DFT results

crystal & space group & case & theory & remark & result & experiment \\
\hline
La$_{3}$Se$_{2}$S & No. 71 & - & GGA-PBE & - & calculated density 6.129 g/cc; mean distance to the closest neighbouring atom 2.976 angstrom; a-axis lattice constant 4.253 angstrom; b 6.033 angstrom; lattice constant c 12.82 angstrom; mean S–neighbor distance (6 nearest neighbors) 2.960 angstrom & - \\
Mo3InTe3 & P63/m & - & r²SCAN & - & computed ε(lowest unoccupied) − ε(highest occupied) 0.000 eV & - \\
HfZrO$_{4}$ & No. 59 & - & GGA-PBEsol & - & cell volume per atom 11.0 A^3/atom & - \\
BiSbTe$_{3}$ & No. 11 & two-dimensional crystal, 1 ML & r2SCAN+D3(BJ) & - & mean distance to the closest neighbouring atom 3.014 angstrom; vertical distance between the top and bottom atoms 7.481 angstrom; a-axis lattice constant 4.315 angstrom; b 7.488 angstrom & - \\
LaCu$_{2}$Ge$_{2}$ & No. 139 & substitutional Zn on the Ge site, 1-in-10 replacement & PET-MAD-S 1.6 (machine-learned potential) & - & energy of substitution 0.67 eV & - \\
InGaSc2N4 & P3m1 & neutral Ga-on-In antisite, 32-atom cell, from the pure elements & MACE-MPA-0 (machine-learned potential) & - & E$_{f}$ -1.09 eV & - \\
K$_{2}$BrCl & No. 123 & neutral Cl vacancy defect, relative to the pure elements, supercell of 32 atoms & PET-OMat-S+D3(BJ) (machine-learned potential) & - & E$_{f}$ 4.74 eV & - \\
BP & - & O substituting for P in a sheet, 1 in 16 & HSEsol & doubtful & total spin magnetic moment of the cell 1 μ_B & - \\
WHfS2Se2 & Pm & - & r2SCAN+D3(BJ) & - & cell volume per atom 20.9 A^3/atom & - \\
beta-Si3N4 & P63/m & neutral N vacancy (site 1 of 2), 28-atom cell, Si-rich & MACE-MPA-0 (machine-learned potential) & - & E$_{f}$ 2.53 eV & - \\
SnP & - & (100) surface slab, t ≈ 12 Å, outermost Sn atoms replaced with Al & rev-vdW-DF2 & - & E$_{vac}$ − E$_{F}$ 5.01 eV & - \\
V & Im-3m & - & MS2 & - & computed energy band gap 0.00 eV & band gap = 0 eV (a metal, no gap) \\
(11$\bar{2}$0) CsBiF$_{6}$ surface & No. 148 & 12.0 Å thick layer & HSE06@PBE & - & computed smallest valence-to-conduction band gap at the same k-point 5.399 eV & - \\
NiTi & No. 11 & (010) biaxial strain, ε$_{∥}$ = -1.5% & GGA-PBE & - & electronic density of states near the Fermi level (within about 0.4 eV) 0.931 states/eV per atom & - \\
(100) Sc$_{3}$Ga$_{2}$N$_{5}$ surface & No. 12 & 13.5 Å thick layer & PW91 & doubtful: it includes the strain energy of another functional's geometry & γ$_{surf}$ 2.67 J m⁻² & - \\
(110) Cs$_{2}$SiF$_{6}$ surface & No. 225 & 6.3 Å thick layer & DFT-LDA & - & computed energy band gap 6.42 eV & - \\
(110) zinc-blende GaN surface & - & 11.1 Å thick layer & GGA-PBEsol & - & computed energy band gap 1.56 eV & bulk GaN (zincblende, F-43m): band gap = 3.3 eV (0 K) \\
HfTi2VO8 & P-1 & - & AM05 & doubtful: it includes the strain energy of another functional's geometry & Ti$_{3}$VO$_{8}$–Hf$_{3}$VO$_{8}$ mixing energy (C2/m endmembers as reference) 13.40 meV atom⁻¹ & - \\
PbHg$_{2}$SeTe$_{2}$ & No. 8 & - & GGA-PBEsol & - & conduction-band effective mass 0.16 mₑ & - \\
Li$_{2}$TaNbO$_{6}$ & No. 146 & - & GGA-PBE & - & computed largest energy gap near the Fermi level 3.577 eV; computed ε(lowest unoccupied) − ε(highest occupied) 3.577 eV & - \\
(101) LaSbTe surface & No. 129 & 7.9 Å thick layer & GGA-PBEsol & - & conduction band minimum below the vacuum level 4.70 eV & - \\
InGaAl4N6 & Cm & neutral In-on-Al antisite (site 2 of 4), 36-atom cell, from the pure elements & GGA-PBEsol & - & E$_{f}$ 3.40 eV & - \\
HfZrTi$_{2}$O$_{8}$ & No. 3 & neutral O vacancy defect (site 2 of 4), relative to the pure elements, supercell of 24 atoms & GGA-PBE & doubtful: it includes the strain energy of another functional's geometry & E$_{f}$ 5.65 eV & - \\
PbSb$_{2}$Te$_{4}$ & - & substitutional In on the Pb site in a sheet, 1-in-4 replacement & GGA-PBEsol & - & E$_{vac}$ − E$_{F}$ 4.77 eV & - \\